tetragonal Rh2FeGa intermetallic (P4/mmm); DFT-PBEsol; net spin moment 1.04 μB per atom
hexagonal Co4PtNi intermetallic (P6/mmm), external pressure of 12 GPa; DFT-PBEsol; net spin moment 1.31 μB per atom
monoclinic CrAsS4 (C2/m); MS-PBEl; net spin moment 0.44 μB per atom
monoclinic FeC2N2S2 (C2/m), ε_[100] = -0.75%, uniaxial; DFT (LDA) (remark: not the ground state); net spin moment 0.57 μB per atom
cubic Ta3Ni intermetallic (Pm-3n), at the lattice parameters of V3Ni; DFT (LDA); net spin moment 0.00 μB per atom
cubic titanium lead boride (Ti3PbB) (Pm-3m), at the lattice parameters of Ti3GaB; DFT (LDA); net spin moment 0.00 μB per atom
trigonal ZrMo3S6Te2 (P3m1); BEEF-vdW; net spin moment 0.01 μB per atom
tetragonal FePd intermetallic (I41/amd), -0.5% (001) biaxial strain; DFT-HSE06; net spin moment 1.85 μB per atom; vs measured: unstrained FePd (alloy, Fm-3m): saturation moment per atom = 1.685 μB (magnetic induction)